DFT results

BaTiO3 (Amm2), +2.4% biaxial strain in the (001) plane by PET-MAD-S 1.6 (machine-learned potential) -> E_strained − E_unstrained 14.46 meV per atom, average in-plane stress (tensile positive) 7.050 GPa
rock-salt ZrN (Fm-3m), +2% uniaxial strain along [111] by WC -> calculated bandgap energy 0.0 eV; vs expt.: unstrained ZrN (Fm-3m): band gap 0 eV (a metal, no gap)
Pb₂HfNbO₆ (P4/mmm, #123), (110)-plane biaxial strain: +1.2% by MACE-MPA-0 (machine-learned potential) -> mean atomic volume 14 A^3/atom
ordered AgAl₀.₅Ga₀.₅Se₂ (Aem2, #39) by r²SCAN (remark: doubtful: it includes the strain energy of another functional's geometry) -> energy relative to the ordered I-4 structure 55.60 meV per atom
YInN₂ (P3m1, #156) by LDA (remark: doubtful: it includes the strain energy of another functional's geometry) -> energy relative to the ordered P-3m1 structure -8.694 meV per atom
VNbS4 (P-6m2) by rVV10 -> average DOS within approximately ±0.2 eV of the Fermi level 0.598 states/eV per atom, spin polarization around the Fermi energy -22.12 %, maximum site-projected spin moment 0.900 μB, VRH shear modulus G 23.28 GPa, Young's modulus (Voigt–Reuss–Hill average) 60.53 GPa, C11 164.7 GPa
Hf2SiN4 (Fd-3m) by r²SCAN -> mean atomic volume 11 A^3/atom
ZrSnS4 (P-3m1), on the lattice of ZrSnSe4 by HSE -> calculated bandgap energy 1.9 eV